According to rigid-ion Morse (force field), Mg4O7Zn3 (R-3m) (+0.75% strain applied along the [0001] axis) has a mean atomic volume of 9.4 A^3/atom.

According to DFT-PBEsol, CrN4Nb2W (Amm2) has a unit-cell parameter a of 2.870 angstrom, a unit cell dimension b of 5.593 angstrom, a unit-cell parameter c of 9.889 angstrom, a D_calc of 9.996 g/cm³, a mean nearest-neighbour distance of 2.144 angstrom and a minimum first-shell distance around N of 2.131 angstrom.

According to PET-OMat-S (machine-learned potential), InPt (Pm-3m) has a mean atomic volume of 18.3 A^3/atom.

According to DFT (LDA), MgO3Zn2 (P3m1) has a calculated band gap of 1.20 eV. Measurements on MgO3Zn2 (alloy, P63mc) find a band gap of 3.99 eV (film, optical transmission).